With r²SCAN+rVV10, we obtain for ScGe₃As₅ (#156) a cell volume per atom of 22.6 Å3/atom.

Calculations on cubic perovskite SrCrO3 (Pm-3m) (j: 0.77, double counting: following, bands: pbesol, kelvin: 600) with PBEsol+DMFT at 600 K with J = 0.77 eV, paramagnetic yield a DMFT bandgap E_g in the PM phase of 0.0 eV, a DMFT mass renormalization of 3.27, a Sommerfeld coefficient γ per formula unit from DMFT of 26.0 mJ/(mol K²), a largest long-lived local moment of the paramagnet along a single axis from dynamical mean-field theory of 1.73 μB and a largest unscreened (instantaneous) local moment along one axis within DMFT of 2.30 μB.

With r²SCAN, we obtain for the ThNi₂Al₃ (202̄1) surface (#191) (treated as non-magnetic) a work function Φ of 3.82 eV.

With r²SCAN, we obtain for La₂YGaO₆ (#148) a mass per unit volume of 6.53 g cm⁻³ and a cohesive energy of the solid of 6.49 eV per atom.

With r²SCAN+rVV10, we obtain for TiCu₃P₂ (#31) a mass per unit volume of 6.31 g cm⁻³, a cohesive energy of the solid of 4.50 eV per atom and a density of states at the Fermi energy of 0.478 per eV per atom.

With r²SCAN+rVV10, we obtain for ZnSnS (#4) a mass per unit volume of 5.05 g cm⁻³, a formation energy with respect to competing phases of 76 meV atom⁻¹, a cohesive energy of the solid of 3.32 eV per atom and a density of states at the Fermi energy of 0.06 per eV per atom.

Calculations on LiBe₂AlO₄ (#156) with HSE06 yield a theoretical energy band gap of 8.98 eV.

Calculations on In2GeSe2 (R3m) with r²SCAN yield a mass per unit volume of 5.23 g cm⁻³, a formation energy with respect to competing phases of 3 meV atom⁻¹ and a cohesive energy of the solid of 3.29 eV per atom.

Calculations on LaCuSeS (#59) with r²SCAN yield a magnetic moment of 0.00 μ_B/atom.

Calculations on CeICl (#186) with r²SCAN+U yield a cell volume per atom of 36.2 Å3/atom.

Calculations on ZrTiO₄ (zirconium titanate) (#12) with HSE06 yield a theoretical min. direct gap of 5.02 eV. As measured, ZrTiO4 (alloy, Pbcn) has a band gap of 3.65 eV (diffuse reflectance at room temperature).

Calculations on Sc₄AlN₅ (#156) with r²SCAN yield a formation energy per atom of -1.94 eV per atom.

Calculations on Nb₄B (#136) with r²SCAN yield a cell volume per atom of 15.5 Å3/atom.

With r²SCAN, we obtain for AgBSe₂ (#122) a cell volume per atom of 19.1 Å3/atom.

With r²SCAN, we obtain for GeW₂O₆ (#14) a mass per unit volume of 9.42 g cm⁻³, a formation energy with respect to competing phases of 81 meV atom⁻¹ and a cohesive energy of the solid of 6.09 eV per atom.

With PBEsol+DMFT at 600 K with a fixed double counting, we obtain for Fe₃O₄ (triiron tetraoxide) (#74) (double counting: fixed, bands: pbesol, kelvin: 600) a magnetic-ion character at the poorer band edge in DMFT, set to 0 if gapless or if a wide band determines the gap of 0.00 %.

With r²SCAN, we obtain for YNiSn (#62) a rigidity modulus of 48 GPa and a Young modulus of 123 GPa.

With r²SCAN, we obtain for the Nb₄CrC₄ (001) surface (#87) a work function Φ of 3.86 eV.

With r²SCAN+rVV10, we obtain for MoSi₂O₇ (#194) a formation energy per atom of -2.42 eV per atom.

With r²SCAN, we obtain for Y₂RuO₆ (#2) a formation energy per atom of -2.60 eV per atom.

With r²SCAN, we obtain for CaSi₂Sb (#11) a cell volume per atom of 26.1 Å3/atom.

Calculations on the Ra₂Ba₃AuSb₃ (0001) surface (#193) with r²SCAN (remark: may be polar) yield an E_surf of 0.53 J/m^2.

With vdW-DF-cx, we obtain for Ge₆As₂Te₉ (#160) a mass per unit volume of 5.71 g cm⁻³, a formation energy with respect to competing phases of 165 meV atom⁻¹ and a density of states at the Fermi energy of 0.10 per eV per atom.

With r²SCAN, we obtain for Cu₂PtRuO₅ (#2) a maximum magnetic moment on an individual atom of 0.85 μB and a μ_0M of 0.00 T.